Simulation summary

Within r²SCAN, NbMo3Ga2C2 (space group P3m1) is found to have an absorption of a small sphere in water (400 to 700 nm) of 12 μm²/μm³ and an absorption of a small sphere in water (700 to 1350 nm) of 4.8 μm²/μm³.
Within r2SCAN shifted to the HSE06 gap + SOC, BiAlGeO5 (space group C2/c) is found to have an onset of direct absorption at 1 per μm of 3.73 eV, a calculated onset above band gap of 0.42 eV, an onset of direct absorption at 10 per μm of 4.15 eV, a direct absorption at 589 nm of 0.00 per μm and an efficiency of an ideal solar cell 0.5 μm thick by direct absorption of 0.7 %.
MgSn4Te5 (space group R-3m) was studied in r2SCAN+rVV10, where its shear modulus equals 27.7 GPa, its Young's modulus equals 69.6 GPa, its Poisson ratio equals 0.26, its density equals 6.15 g/cm³, its hydrostatic bulk modulus equals 47.6 GPa and its universal anisotropy index equals 1.1.
Within r²SCAN, Bi2CuAlS5 (space group Cmc2_1) is found to have an electrons per atom (filled shells, Bi 6s) of 1.9, a band centre from the valence band top (filled shells, Bi 6s) of -11.13 eV, an electrons per atom (filled shells, Bi 6p) of 2.2, an electrons per atom (filled shells, Cu 3d) of 9.7, a band centre from the valence band top (filled shells, Cu 3d) of -1.97 eV and an electrons per atom (filled shells, Al 3p) of 1.7.
Hg2SeS (space group P3m1) was studied in r2SCAN+rVV10, where its bulk over shear modulus equals 4.59, its longitudinal sound speed equals 3.06 km/s, its transverse sound speed equals 1.26 km/s, its mean sound speed equals 1.42 km/s, its Debye temperature equals 141 K and its minimum lattice thermal conductivity equals 0.34 W/(m K).
Sb2TeI (space group R-3m) was studied in r2SCAN+rVV10, where its distance to the next valence band equals 0.58 eV.
Within r2SCAN+rVV10, CeAm3As4 (space group Cmmm) is found to have a nearest neighbours (Ce–As) of 2.94 Å and a nearest neighbours (Am–As) of 2.96 Å.
Within r²SCAN, Mg5In2Ga2 (space group Cmce) is found to have a reflectance (450 nm) of 78 %, a reflectance (550 nm) of 79 %, a reflectance (633 nm) of 79 % and a reflectance (650 nm) of 79 %.
Within r2SCAN+rVV10, As2Te2Se (space group R-3m) is found to have a bulk modulus of 36 GPa.
Zr3Ir2CuZnGa2 (space group Amm2) was studied in r²SCAN, where its field gradient Vzz (Cu) equals 3.64 ×10²¹ V/m², its field gradient's asymmetry (Cu) equals 0.35, its quadrupole coupling size (Cu) equals 19.4 MHz, its highest NQR line (Cu) equals 9.87 MHz, its field gradient Vzz (Zn) equals -3.05 ×10²¹ V/m² and its field gradient's asymmetry (Zn) equals 0.78.
Within HSE, triclinic bismuth orthoniobate is found to have a calculated least direct gap of 3.85 eV, a calculated band gap with spin-orbit coupling of 3.68 eV and a calculated least direct gap with spin-orbit coupling of 3.70 eV. Experiment gives it a band gap of 3.36 eV (powder, diffuse reflectance).
Within r2SCAN+rVV10, Na5InI6 (space group C2/m) is found to have a calculated least direct gap with spin-orbit coupling of 3.32 eV.
Within r2SCAN+rVV10, CuInTeS (space group I2_12_12_1) is found to have an electron mass (along a) of 0.067 m_e, an electron mass (along b) of 0.070 m_e and an electron mass (along c) of 0.075 m_e.
Within r²SCAN, Y4CuSn8 (space group Pmm2) is found to have an electrons per atom (filled shells, Y 4d) of 2.2, a band centre from the Fermi level (filled shells, Y 4d) of -2.13 eV, an electrons per atom (filled shells, Cu 3d) of 9.7, a band centre from the Fermi level (filled shells, Cu 3d) of -3.68 eV, an electrons per atom (filled shells, Sn 5s) of 1.4 and a band centre from the Fermi level (filled shells, Sn 5s) of -7.36 eV.
Within r²SCAN, HfPd12Sn3 (space group P4/mmm) is found to have a nearest neighbours (Hf–Pd) of 2.80 Å, a nearest neighbours (Pd–Pd) of 2.80 Å and a nearest neighbours (Pd–Sn) of 2.82 Å.
Ta2RuPd (space group P4/mmm) was studied in r²SCAN, where its field gradient Vzz (Ta) equals 3.89 ×10²¹ V/m², its field gradient's asymmetry (Ta) equals 0.00, its quadrupole coupling size (Ta) equals 298 MHz, its highest NQR line (Ta) equals 63.8 MHz, its field gradient Vzz (Ru) equals 5.14 ×10²¹ V/m² and its field gradient's asymmetry (Ru) equals 0.00.